Simulation summary

Y6AlCr2N3 (C2/m, #12) by r2SCAN meta-GGA (remark: not the ground state) -> atomic volume 20.1 Å^3/atom
LiAuAl2S4 (I-4) by PET-MAD-S 1.6 (machine-learned potential) -> atomic volume 20.4 Å^3/atom
Sr2CuInO3Se (P4/nmm, #129) by HISS+SOC -> atomic volume 16.7 Å^3/atom
4H-Ag, uniaxial strain ∥ [11-20]: -2.4% by EAM (force field) -> atomic volume 17.0 Å^3/atom [expt.: unstrained Ag (P63/mmc): volume 18.04 Å³/atom (diffraction)]
SrBi2O4 (C2/m, #12), +1.5% equibiaxial strain in (100) by PET-OMAD-S+D3(BJ) (machine-learned potential) -> atomic volume 16.8 Å^3/atom
HfMoGa (P4/nmm, #129) by r2SCAN meta-GGA -> atomic volume 17.4 Å^3/atom
MgTiZnPt (F-43m) by DFT (PBEsol) -> atomic volume 15.3 Å^3/atom
CoAlSi (P21/m), at 6 GPa by HSE06 hybrid DFT -> atomic volume 12.8 Å^3/atom
V4Ru6ZnIn (I4/mmm, #139) by r2SCAN+rVV10 -> atomic volume 13.8 Å^3/atom
W5Mo3 (Pm, #6) by DFT (PBEsol) -> atomic volume 15.8 Å^3/atom
CsICl2 (R-3m, #166) by DFT-LDA -> atomic volume 32.0 Å^3/atom [expt.: volume 35.27 Å³/atom (diffraction)]
LaAgCu4 (F-43m, #216) by HSE06 hybrid DFT -> atomic volume 16.5 Å^3/atom
K2TiH6 (P-62m, #189) by MS2 -> atomic volume 11.3 Å^3/atom
Hf2NbBi (P4/mmm, #123) by PET-OMat-S (machine-learned potential) -> atomic volume 21.8 Å^3/atom
Pb4SbBiO (I4mm, #107) by mBEEF -> atomic volume 28.8 Å^3/atom
CdI3 (C2, #5) by r2SCAN meta-GGA -> atomic volume 45.5 Å^3/atom
VW (Fd-3m, #227) by HISS -> atomic volume 14.3 Å^3/atom
SnZnS2 (P3m1, #156) by r2SCAN meta-GGA -> atomic volume 23.2 Å^3/atom
Rb3TeF (Pm-3m), +1% biaxial strain in the (001) plane by PET-OMAD-S (machine-learned potential) -> atomic volume 33.3 Å^3/atom
Cd2ZnSe2Te (P3m1, #156) by DFT-LDA -> atomic volume 27.7 Å^3/atom
LiMgTeI (P3m1) by r2SCAN meta-GGA -> atomic volume 30.8 Å^3/atom
MgHg2O3 (P3m1, #156) by PET-OMAD-S (machine-learned potential) -> atomic volume 15.2 Å^3/atom
Mo2GaC MAX phase (P63/mmc, #194), uniaxial strain ∥ [1-100]: +1% by AM05 -> atomic volume 13.0 Å^3/atom
CdTl2Cl2 (I4/mmm) by OFR2 -> atomic volume 34.0 Å^3/atom
NaLuTe2 (R-3m, #166) by PET-OMat-S (machine-learned potential) -> atomic volume 31.2 Å^3/atom
MgZnSeTe (Cc, #9) by DFT (PBEsol) -> atomic volume 27.2 Å^3/atom
Zr2CuGe (P4/mmm, #123) by MACE-MPA-0 (machine-learned potential) -> atomic volume 17.8 Å^3/atom
Cd2Mg2ZnSe5 (R3m, #160) by r2SCAN meta-GGA -> atomic volume 26.6 Å^3/atom
Mo3Te2SSe3 (Cm, #8) by rVV10 -> atomic volume 22.6 Å^3/atom
CuZn2WAs4 (I-42m, #121) by vdW-DF2 -> atomic volume 25.3 Å^3/atom
Ti4Ni4In2BiSb (I-4, #82) by DFT (PBEsol) -> atomic volume 17.1 Å^3/atom
BaCaLa2Ir (P4/mmm, #123) by mBEEF -> atomic volume 38.4 Å^3/atom